formula; space group; system; theory; remark; result; experiment
TiO2; -; (001) film, about 9 Å thick, with S for the outermost O; RPBE; -; electron affinity 5.11 eV; -
GaInAsBi (11-20); P3m1; 4.3 Å slab; PET-OMat-S (machine-learned potential); -; surface energy 0.28 J/m²; -
ordered GaAs0.25Sb0.75; R3m; -; PBE+D2; -; density of states within about 0.4 eV of the Fermi level 0.053 states/eV per atom; -
MgZn4O5; I4/mmm; (110) surface, 4.3 Å film; GGA-PBEsol; -; surface energy 0.79 J/m²; -
Ti2Sc2O7; C2/m; -; PBE0; -; calculated band gap 6.14 eV; -
zinc tin nitride (ZnSnN2); P-6m2; (11-20) surface plane, 7.3 Å slab; DFT-LDA; -; density of states within about 0.2 eV of the Fermi level 0.232 states/eV per atom; -
Au; -; (311) film, about 9 Å thick, with Ag for the outermost Au; rev-vdW-DF2; -; work function 4.70 eV; -
InScYN3 (11-20); P3m1; 8.4 Å slab; r²SCAN; -; calculated band gap 1.03 eV; -
ilmenite sodium niobium oxide; -; neutral vacant Nb site, supercell size: 40 atoms; GGA-PBE; -; "net spin moment of the cell 5 μB; largest spin moment on one atom 0.960 μB"; -
fluorite-type cobalt disilicide (110); Fm-3m; 5.6 Å slab; GGA-PBE; doubtful: it includes the strain energy of another functional's geometry; surface energy 1.74 J/m²; -
WGeSi; Cm; -; r²SCAN; -; energy of formation -0.07 eV per atom; -
Ge2Sb4SeTe7; P1; Sn substituting for Sb (site 3 of 4), 1 in 8; DFT-LDA; -; "calculated widest gap near the Fermi level 0.245 eV; calculated gap between filled and empty levels 0.000 eV"; -
Mg2SiGeO6; Cm; -; mBJ; doubtful; hole mass (harmonic mean over directions) 5.001 m_e; -
GeSi2; P-3m1; neutral Si interstitial, 24-atom cell, Si-rich; SevenNet-0 (machine-learned potential); -; defect formation energy 2.64 eV; -
TaCu; R-3m; (10-10) surface, 5.6 Å film; GGA-PBE; -; density of states within about 0.2 eV of the Fermi level 0.876 states/eV per atom; -
α-germanium monoselenide; Pnma; free-standing 2D crystal, 2-layer; DFT-LDA; -; ionization potential 4.69 eV; GeSe (orthorhombic layered, Pnma): ionisation energy 5.48 eV (XPS)